First-principles data

Task: estimate the r2SCAN result for trigonal RbLiMnO2 in P3m1, No. 156.
Answer: calculated minimum vertical gap between the valence and conduction bands 1.79 eV

Q: What does r2SCAN give for monoclinic ordered Ga0.5Al0.5BO3 in C2/c, No. 15?
A: The magnetic moment is 0.00 μB/atom.

Task: estimate the PBEsol result for orthorhombic LiScCo2Ga2 in Cmc21, No. 36 (remark: the magnetic order is undecided).
Answer: magnetic moment 0.22 μB/atom

In experiments on CdI2 (P63mc), the smallest direct gap is 3.8 eV (at an unstated temperature, by optical reflectivity, on a single crystal).
Task: estimate the PBE result for tetragonal cadmium iodide in P42/nmc, No. 137.
Answer: calculated minimum vertical gap between the valence and conduction bands 2.27 eV

Q: What does r2SCAN+rVV10 give for tetragonal RbAgScF6 in I-4m2, No. 119?
A: The current spin polarization along the optimal direction is 0.0 %, the maximum altermagnetic splitting ΔE_max is 0.00 eV and the average altermagnetic spin splitting is 0.000 eV.

Task: estimate the r2SCAN+rVV10 result for rhombohedral RhTe6I3 in R-3c, No. 167.
Answer: magnetic moment 0.00 μB/atom

Task: estimate the PBE result for Na3ScCl6 in P21/c.
Answer: enthalpy of formation -1.98 eV per atom

In experiments on NbRh (Pmma), the volume is 15.25 Å³/atom (diffraction).
Task: estimate the PBE result for NbRh in Pmma.
Answer: volume per atom 15.9 Å³ per atom

Q: What does r2SCAN give for ScHfCu2 in Fm-3m?
A: The G is 45 GPa and the Young's modulus is 120 GPa.

Q: What does PBE give for Sc2Ir3Sn3 in P63/mcm?
A: The enthalpy of formation is -0.55 eV per atom.

Task: estimate the r2SCAN result for orthorhombic Sr2Fe3As4 in Ccce, No. 68.
Answer: magnetic moment 0.27 μB/atom

Task: estimate the r2SCAN result for cubic Co2ZrGe in Fm-3m, No. 225.
Answer: enthalpy of formation -0.42 eV per atom